First-principles data

* As3Rb4 (#63): r2SCAN+rVV10 cell volume per atom 36.0 Å³ per atom
* O4Y2 (#12): r2SCAN cell volume per atom 12.8 Å³ per atom; vs experiment: O4Y2 (P21/c): volume 17.16 Å³/atom (diffraction)
* Cl2MgO8 (#14): r2SCAN cell volume per atom 12.9 Å³ per atom; vs experiment: volume 12.82 Å³/atom (296 K, diffraction)
* F2Sr2Zn (#139): r2SCAN cell volume per atom 22.8 Å³ per atom
* LiN5Ti4 (#87): r2SCAN cell volume per atom 9.2 Å³ per atom
* LiNb2O5 (#9): r2SCAN cell volume per atom 11.6 Å³ per atom
* Rh3Ti4 (#139): r2SCAN-L cell volume per atom 15.1 Å³ per atom
* Al3Ba3Ga2 (#194): r2SCAN cell volume per atom 28.1 Å³ per atom
* Ge7Ir5 (#107): r2SCAN cell volume per atom 16.5 Å³ per atom
* P3Sr (#12): r2SCAN+rVV10 cell volume per atom 22.1 Å³ per atom
* Al6Fe5 (#139): r2SCAN cell volume per atom 12.3 Å³ per atom
* Cl3La3Ni (#221): r2SCAN+rVV10 cell volume per atom 28.5 Å³ per atom
* CuNiGeO4 (Imma): r2SCAN+U cell volume per atom 10.2 Å³ per atom
* α-Hf2O9P2 (#12): r2SCAN cell volume per atom 13.1 Å³ per atom
* SiTeS (C2/m): HSE06 cell volume per atom 38.3 Å³ per atom
* Bi2Se3 (#166): HSE06+D3 cell volume per atom 27.3 Å³ per atom; vs experiment: volume 28.38 Å³/atom (diffraction)